DFT results

We ran r²SCAN on SrRu2AsP (#107) and found that its ρλ product along the least favorable axis is 23.9 ×10⁻¹⁶ Ω m².

When LaAuSi3 (#10) is calculated with r²SCAN, the Bader partial charge averaged over La sites is 1.52 e, the Bader partial charge averaged over Au sites is -1.18 e and the Bader partial charge averaged over Si sites is -0.11 e.

We ran r2SCAN+rVV10 on LaY2Te3 (#164) and found that its Fermi-level DOS including spin-orbit effects is 0.58 per eV per atom.

We ran r²SCAN on Fe7Ni3 (#12) and found that its shear modulus G is 68.5 GPa, its E is 183 GPa, its Poisson coefficient is 0.34, its volumetric mass density is 8.17 g/cm^3, its modulus of hydrostatic compression is 186 GPa and its universal elastic anisotropy (A_U) is 2.8.

When barium metaphosphate (#19) is calculated with r²SCAN, the principal EFG component V_zz at the Ba site is -7.13 ×10²¹ V/m², the EFG asymmetry parameter η at the Ba site is 0.98, the magnitude of C_Q(Ba) is 40.7 MHz and the highest-frequency Ba NQR line is 23.4 MHz.

When Sc6Ir5Au (Cmmm) is calculated with r²SCAN, the Sc 3d orbital occupancy per atom is 1.9, the centre of gravity of the occupied Sc 3d states with respect to the Fermi energy is -3.02 eV, the Ir 5d orbital occupancy per atom is 8.1, the centre of gravity of the occupied Ir 5d states with respect to the Fermi energy is -3.09 eV, the Au 5d orbital occupancy per atom is 9.5 and the centre of gravity of the occupied Au 5d states with respect to the Fermi energy is -5.68 eV.

When hexagonal gallium monotelluride is calculated with GW (G0W0@r2SCAN), the theoretical band-gap energy is 1.2 eV. When GaTe (P63/mmc) is measured, the smallest direct gap is 1.45 eV (film, optical transmission).

When Cu2AgAu9 (#123) is calculated with r²SCAN, the plasma energy is 7.42 eV, the √⟨v_F²⟩ is 11.2 ×10⁵ m/s, the ρ_0 × λ is 10.6 ×10⁻¹⁶ Ω m², the smallest intraband plasma frequency is 7.41 eV, the Drude plasma energy (maximum over directions) is 7.45 eV and the product of resistivity and electron mean free path along the most favourable axis is 10.4 ×10⁻¹⁶ Ω m².

When V6MoAl (#38) is calculated with r²SCAN, the elastic stiffness constant C44 is 51.7 GPa, the elastic stiffness constant C55 is 78.4 GPa and the elastic stiffness constant C66 is 22.8 GPa.

When lithium orthoplumbate (#63) is calculated with r²SCAN, the mean Li Bader volume is 3.0 Å^3, the mean Pb Bader volume is 17.4 Å^3 and the mean O Bader volume is 17.1 Å^3.

We ran r²SCAN on CaNiRu (#74) and found that its V/N is 17 A^3/atom.

We ran r2SCAN+rVV10 on Sc6Sb5Te (#12) and found that its elastic stiffness constant C44 is 58.8 GPa, its elastic stiffness constant C55 is 58.8 GPa, its elastic stiffness constant C66 is 44.9 GPa, its elastic stiffness constant C15 is -19.7 GPa, its elastic stiffness constant C25 is 19.5 GPa and its elastic stiffness constant C35 is -0.3 GPa.